r2SCAN gives Fe₂NiAl₂B₂ (iron nickel aluminum boride) in Cmmm an electronic DOS in a window of about ±0.2 eV centered on the Fermi energy of 0.339 states/eV per atom, a spin polarization P close to the Fermi level of -1.62 % and a largest atomic spin magnetic moment of 1.581 μ_B.

OFR2 gives Nb2Al in I4/mmm (on the lattice of Nb2In) an electronic DOS in a window of about ±0.2 eV centered on the Fermi energy of 1.024 states/eV per atom and an average band velocity magnitude at E_F of 2.940 10⁵ m/s.

LDA (VWN) predicts that MgTiCuGa intermetallic in Pmmm has an electronic DOS in a window of about ±0.2 eV centered on the Fermi energy of 0.594 states/eV per atom and an average band velocity magnitude at E_F of 3.777 10⁵ m/s.

r²SCAN+SOC predicts that ZnRhSi₂ (zinc rhodium silicide) in P4/nmm has an electronic DOS in a window of about ±0.2 eV centered on the Fermi energy of 0.280 states/eV per atom.

OFR2 predicts that SrAg₂Pb₂ intermetallic in P4/nmm (lattice fixed to that of SrAg₂Sn₂) (remark: doubtful) has an electronic DOS in a window of about ±0.2 eV centered on the Fermi energy of 0.474 states/eV per atom.

LDA predicts that gamma-nickel has an electronic DOS in a window of about ±0.2 eV centered on the Fermi energy of 1.647 states/eV per atom, an average band velocity magnitude at E_F of 2.869 10⁵ m/s, a spin polarization P close to the Fermi level of -79.80 %, a largest atomic spin magnetic moment of 0.633 μ_B, a G_Hill of 115.6 GPa and a Young's modulus E in the Hill approximation of 302.1 GPa. As measured, it has an ordered moment of 0.6 μB (fcc, for Ni, 0 K, neutron diffraction), a shear modulus of 77 GPa (approximate) and a Young's modulus of 207 GPa.

r2SCAN gives BaLi₂Si (barium lithium silicide) in P6₃/mmc an electronic DOS in a window of about ±0.2 eV centered on the Fermi energy of 0.192 states/eV per atom.

PBEsol predicts that L12 Pt₃Sn in Pm-3m ([111] axis strained uniaxially by -2%) has an electronic DOS in a window of about ±0.2 eV centered on the Fermi energy of 0.310 states/eV per atom, an average band velocity magnitude at E_F of 3.042 10⁵ m/s, a strain energy of 4.216 meV per atom and a uniaxial stress (+ tensile, − compressive) of -4.327 GPa.

AM05+SOC predicts that FeAuBi₄ intermetallic in P2/m has an electronic DOS in a window of about ±0.2 eV centered on the Fermi energy of 0.601 states/eV per atom, a largest atomic spin magnetic moment of 1.611 μ_B and a magnitude of the largest atomic orbital magnetic moment of 0.156 μ_B.

SOGGA11 gives Ba2RuPdZn in Imm2 an electronic DOS in a window of about ±0.2 eV centered on the Fermi energy of 0.641 states/eV per atom.

LDA gives Ni2Ag3 in I4/mmm an electronic DOS in a window of about ±0.2 eV centered on the Fermi energy of 0.902 states/eV per atom, a spin polarization P close to the Fermi level of -57.59 % and a largest atomic spin magnetic moment of 0.482 μ_B.

r2SCAN gives Pt5Ni2 in I4/mmm (+1% uniaxial strain along [110]) an electronic DOS in a window of about ±0.2 eV centered on the Fermi energy of 1.208 states/eV per atom, a spin polarization P close to the Fermi level of -25.87 % and a largest atomic spin magnetic moment of 0.825 μ_B.

r2SCAN predicts that TaRu₂Al₅ intermetallic in I4/mmm (at p = 6 GPa) has an electronic DOS in a window of about ±0.2 eV centered on the Fermi energy of 0.605 states/eV per atom, a G_Hill of 100.9 GPa, a Young's modulus E in the Hill approximation of 254.5 GPa, a C11 of 321.9 GPa, a C12 of 82.89 GPa and a C13 of 136.6 GPa.

PBEsol gives Ru₃CuAl₄ intermetallic in Cmmm an electronic DOS in a window of about ±0.2 eV centered on the Fermi energy of 0.308 states/eV per atom.

MS-PBEl predicts that V₆SnPb intermetallic in Pm-3 (lattice fixed to that of V₆AlSn) (remark: doubtful: the cells may be in different spin or electronic states, so their differences needn't come from the stated change) has an electronic DOS in a window of about ±0.2 eV centered on the Fermi energy of 1.350 states/eV per atom.

mBEEF gives TiCo₂Sn intermetallic in P4/mmm (biaxially strained by -1% in the (001) plane) an electronic DOS in a window of about ±0.2 eV centered on the Fermi energy of 0.224 states/eV per atom, an average band velocity magnitude at E_F of 5.329 10⁵ m/s, a spin polarization P close to the Fermi level of 58.05 % and a largest atomic spin magnetic moment of 1.278 μ_B. When unstrained TiCo2Sn (Fm-3m) is measured, the ordered moment is 1.03 μB (for Co, Moment per Co).

EV93 gives ZrV2CrC4 in R3m an electronic DOS in a window of about ±0.2 eV centered on the Fermi energy of 0.484 states/eV per atom, a spin polarization P close to the Fermi level of 11.09 % and a largest atomic spin magnetic moment of 1.660 μ_B.

PBEsol gives Al5Pt4Mn in P4/mmm an electronic DOS in a window of about ±0.2 eV centered on the Fermi energy of 0.486 states/eV per atom, a spin polarization P close to the Fermi level of -10.90 %, a G_Hill of 33.45 GPa, a Young's modulus E in the Hill approximation of 94.70 GPa, a C11 of 200.3 GPa and a C12 of 192.2 GPa.

r2SCAN gives NbV2C in Cmcm an electronic DOS in a window of about ±0.2 eV centered on the Fermi energy of 0.461 states/eV per atom.

WC gives Ti3PtAu2 in P4/mmm (on the lattice of Sc3PtAu2) an electronic DOS in a window of about ±0.2 eV centered on the Fermi energy of 1.804 states/eV per atom.

LDA+SOC predicts that Sn₃CdS₄ (tin cadmium sulfide) in Pm-3m has an electronic DOS in a window of about ±0.2 eV centered on the Fermi energy of 0.168 states/eV per atom.

HSE06 predicts that α-tungsten carbide ([1-100] axis strained by +2.4%, remaining dimensions unchanged) has an electronic DOS in a window of about ±0.2 eV centered on the Fermi energy of 0.096 states/eV per atom, a strain energy of 13.90 meV per atom and a uniaxial stress (+ tensile, − compressive) of 17.77 GPa.

MS1 predicts that SnGe₅Pb₂ in Pmm2 has an electronic DOS in a window of about ±0.2 eV centered on the Fermi energy of 0.129 states/eV per atom.

rev-vdW-DF2 predicts that CuMoSe₃Te in Pm has an electronic DOS in a window of about ±0.2 eV centered on the Fermi energy of 0.628 states/eV per atom.

r2SCAN predicts that HfMo₃N₂ (hafnium molybdenum nitride) in P4mm has an electronic DOS in a window of about ±0.2 eV centered on the Fermi energy of 0.451 states/eV per atom, a G_Hill of 151.4 GPa, a Young's modulus E in the Hill approximation of 386.5 GPa, a C11 of 503.7 GPa, a C12 of 205.6 GPa and a C13 of 169.3 GPa.

WC+SOC gives CrIr intermetallic in P4/mmm (lattice fixed to that of VIr) an electronic DOS in a window of about ±0.2 eV centered on the Fermi energy of 1.098 states/eV per atom, an average band velocity magnitude at E_F of 3.600 10⁵ m/s and a largest atomic spin magnetic moment of 0.001 μ_B.

HSE06 predicts that HfZrNbSb in I4/mmm (on the lattice of ZrTiNbSb) has an electronic DOS in a window of about ±0.2 eV centered on the Fermi energy of 0.401 states/eV per atom.

MS2 gives rock-salt niobium carbide (sheared by +2.25% between the [110] and [001] axes) (remark: doubtful: the differences between the cells may be largely numerical noise or rounding) an electronic DOS in a window of about ±0.2 eV centered on the Fermi energy of 0.351 states/eV per atom and an average band velocity magnitude at E_F of 8.315 10⁵ m/s.

WC gives ZnSiN2 in R-3m an electronic DOS in a window of about ±0.2 eV centered on the Fermi energy of 0.192 states/eV per atom and an average band velocity magnitude at E_F of 2.492 10⁵ m/s.

AM05 gives FeNi₂Te₄ (iron nickel telluride) in C2/m (biaxially strained by +1% in the (100) plane) an electronic DOS in a window of about ±0.2 eV centered on the Fermi energy of 0.832 states/eV per atom, a spin polarization P close to the Fermi level of -18.42 % and a largest atomic spin magnetic moment of 0.737 μ_B.

PBEsol gives W4MoN5 in P-6m2 (-1% biaxial strain in the (11-20) plane) an electronic DOS in a window of about ±0.2 eV centered on the Fermi energy of 0.515 states/eV per atom, a strain energy of 5.289 meV per atom and a mean biaxial stress (tension positive) of -8.272 GPa.

r²SCAN+SOC gives ZrTaGa4 in P6/mmm (on the lattice of ZrScGa4) an electronic DOS in a window of about ±0.2 eV centered on the Fermi energy of 0.643 states/eV per atom.